At the DFT (r2SCAN) level, a (100) slab of MgFeF4 (#65) (d_slab = 10.0 Å) shows a highest spin magnetic moment among all atomic sites of 3.760 Bohr magnetons.
At the PBEsol+U level, ilmenite-type cobalt titanate shows a highest spin magnetic moment among all atomic sites of 2.680 Bohr magnetons. Experiment gives it an ordered moment of 3.08 μB (ilmenite, for Co, 1.5 K, neutron powder diffraction).
At the DFT (r2SCAN) level, As_Se (site 1 of 6) in HfZrSnSe6 (#156) (1 out of 24) shows a highest spin magnetic moment among all atomic sites of 0.211 Bohr magnetons.
At the hybrid DFT (HSE06) level, TiRuO4 (Cmmm) shows a highest spin magnetic moment among all atomic sites of 1.217 Bohr magnetons.
According to DFT (r2SCAN), Ta_Ru in RuSe2 (ruthenium diselenide) (#205) (1 out of 8) (remark: doubtful) has a highest spin magnetic moment among all atomic sites of 1.105 Bohr magnetons.
According to r2SCAN+rVV10, NiClI (#160) has a highest spin magnetic moment among all atomic sites of 1.450 Bohr magnetons.
At the DFT (PBE) level, a (010) slab of CsCrCl3 (cesium chromium trichloride) (#12) (d_slab = 14.2 Å) (remark: not the ground state) shows a highest spin magnetic moment among all atomic sites of 3.819 Bohr magnetons.
At the DFT (PBE) level, V_W[0] in WSSe (#164) (calculated in a cell of 24 atoms) shows a highest spin magnetic moment among all atomic sites of 0.000 Bohr magnetons.
According to RPBE, Al13In2GeP12As4 (#1) (remark: doubtful) has a highest spin magnetic moment among all atomic sites of 0.010 Bohr magnetons.
At the DFT (PBEsol) level, V_Zr[0] in HfZrO4 (HZO) (#115) (calculated in a cell of 24 atoms) (remark: doubtful) shows a highest spin magnetic moment among all atomic sites of 0.607 Bohr magnetons.
At the DFT (PBEsol) level, MnSe (manganese selenide) (#166) shows a highest spin magnetic moment among all atomic sites of 4.079 Bohr magnetons.
According to SCAN, LiMnF3 (#182) (remark: not the ground state) has a highest spin magnetic moment among all atomic sites of 4.639 Bohr magnetons.
At the DFT (r2SCAN) level, a neutral Mg vacancy in MgZnO2 (C2/m) (48-atom cell) shows a highest spin magnetic moment among all atomic sites of 0.135 Bohr magnetons.
At the DFT (PBE) level, a (11-20) slab of CuCrS2 (copper chromium disulfide) (#160) (d_slab = 3.5 Å) shows a highest spin magnetic moment among all atomic sites of 3.226 Bohr magnetons.
According to DFT (PBEsol), a (101) slab of Ce2BiO2 (#139) (d_slab = 7.6 Å) has a highest spin magnetic moment among all atomic sites of 0.603 Bohr magnetons.
According to DFT (PBE), V_N[0] (site 1 of 8) in GeSi5N8 (#6) (calculated in a cell of 28 atoms) has a highest spin magnetic moment among all atomic sites of 0.097 Bohr magnetons.
According to DFT (r2SCAN), a neutral Cd-on-Ga antisite in MgCdGa4O8 (F-43m) (28-atom cell) has a highest spin magnetic moment among all atomic sites of 0.115 Bohr magnetons.
According to DFT (PBEsol), trirutile cobalt tantalate has a highest spin magnetic moment among all atomic sites of 2.548 Bohr magnetons.
According to optB88-vdW, a sheet of molysite (ferric chloride) (#148) (2 ML) (remark: not the ground state) has a highest spin magnetic moment among all atomic sites of 3.841 Bohr magnetons.
At the DFT (PBEsol) level, CuSeO4 (copper selenate) (#63) shows a highest spin magnetic moment among all atomic sites of 0.633 Bohr magnetons. When CuSeO4 (Pnma) is measured, the ordered moment is 0.9 μB (for Cu, 7.2 K).
According to WC, V_Cd[0] (site 2 of 2) in a sheet of Cd2AsPSe6 (calculated in a cell of 30 atoms) has a highest spin magnetic moment among all atomic sites of 0.000 Bohr magnetons.
At the RPBE+U level, GdLuO3 (#62) shows a highest spin magnetic moment among all atomic sites of 6.837 Bohr magnetons.
At the DFT (PBEsol) level, the (110) surface of VNbO4 (I41md) (4.7 Å film) shows a highest spin magnetic moment among all atomic sites of 1.284 Bohr magnetons.
At the DFT (r2SCAN) level, V_Mg[0] (site 3 of 3) in Mg3Zn5S8 (#6) (calculated in a cell of 32 atoms) shows a highest spin magnetic moment among all atomic sites of 0.388 Bohr magnetons.